First-principles data

r2SCAN meta-GGA predicts that PbSiCSe (R3m) (at 2 GPa) has a volume per atom of 22.7 Å³/atom.
DFT (PBEsol) predicts that Ba2BiTaO6 (C2/m) (-0.5% biaxial strain in the (100) plane) has a volume per atom of 15.6 Å³/atom.
non-SCC DFTB (tight binding) predicts that SiO2 (P6222) (+1% uniaxial strain along [0001]) has a volume per atom of 13.0 Å³/atom. Measurements on unstrained SiO2 (P6222) find a volume of 13.23 Å³/atom (diffraction).
MACE-MPA-0 (machine-learned potential) predicts that anhydrous calcium sulfate (P6₂22) has a volume per atom of 15.3 Å³/atom. As measured, it has a volume of 14.72 Å³/atom (diffraction).
DFT (PBE) predicts that LuMn4As2 (P42/mnm) has a volume per atom of 14.3 Å³/atom.
PET-OMat-S (machine-learned potential) predicts that HfZr3C4 (Pm-3m) has a volume per atom of 12.9 Å³/atom.
DFT (PBEsol) predicts that HgZn₂S₃ (P3m1) (under biaxial strain of -1% in the (0001) plane) has a volume per atom of 20.9 Å³/atom.
r2SCAN meta-GGA gives Pb5SeTe4 (I4/mmm) a volume per atom of 33.8 Å³/atom.
SevenNet-0 (machine-learned potential) predicts that ordered W₀.₅Mo₀.₅ (Cmme) (under biaxial strain of -1.6% in the (001) plane) has a volume per atom of 16.0 Å³/atom.
PBE+D3(BJ) predicts that W2SSe3 (Pmn21) (-0.75% biaxial strain in the (001) plane) has a volume per atom of 19.0 Å³/atom.
DFT (PBEsol) predicts that Ti₇CN₆ (R-3m) has a volume per atom of 9.4 Å³/atom.
MACE-MPA-0 (machine-learned potential) predicts that NaLiTa2O6 (R3) (-3% uniaxial strain along [1-100]) has a volume per atom of 11.5 Å³/atom.
DFT (PBE) predicts that Ti₄Fe₂O (C2/m) (under biaxial strain of +1% in the (001) plane) (remark: doubtful) has a volume per atom of 13.4 Å³/atom. When unstrained Ti4Fe2O (Fd-3m) is measured, the volume is 12.82 Å³/atom (diffraction).
DFT (PBE) predicts that w-aluminium nitride has a volume per atom of 10.6 Å³/atom. Experimentally, AlN (P63mc) has a volume of 10.43 Å³/atom (diffraction).
PET-MAD-S 1.6 (machine-learned potential) gives Sn3Ge3N8 (P-6) (+3% biaxial strain in the (0001) plane) a volume per atom of 15.1 Å³/atom.
SevenNet-0 (machine-learned potential) gives ordered Ba₀.₅Ca₀.₅HfO₃ (Fm-3m) a volume per atom of 14.3 Å³/atom.
DFT (PBE) predicts that TmYAg₂ (Fm-3m) (under biaxial strain of +0.75% in the (111) plane) has a volume per atom of 24.5 Å³/atom.
DFT (PBE) predicts that c-boron monoarsenide (under biaxial strain of -0.5% in the (001) plane) has a volume per atom of 13.9 Å³/atom. In experiments on unstrained BAs (F-43m), the volume is 13.63 Å³/atom (diffraction).
revPBE gives NaCu₄Se₃ (P4/mmm) a volume per atom of 19.5 Å³/atom.
SevenNet-l3i5+D3(BJ) (machine-learned potential) gives Zr3GeO8 (I-42m) (+0.5% uniaxial strain along [100]) a volume per atom of 11.2 Å³/atom. Experiment gives unstrained Zr3GeO8 (I-42m) a volume of 10.91 Å³/atom (diffraction).
DFT-LDA predicts that spinel CoNi₂S₄ (under biaxial strain of -1% in the (100) plane) has a volume per atom of 13.6 Å³/atom.
MACE-MPA-0 (machine-learned potential) gives TiVSi2 (Pmm2) (-1.2% biaxial strain in the (010) plane) a volume per atom of 13.5 Å³/atom.
DFT (PBE) gives Sr₃CdF₈ (Pm-3m) a volume per atom of 16.0 Å³/atom.
CHGNet 0.3.0+D3(BJ) (machine-learned potential) gives ordered Ba₀.₅Sr₀.₅TiO₃ (Amm2) a volume per atom of 12.6 Å³/atom.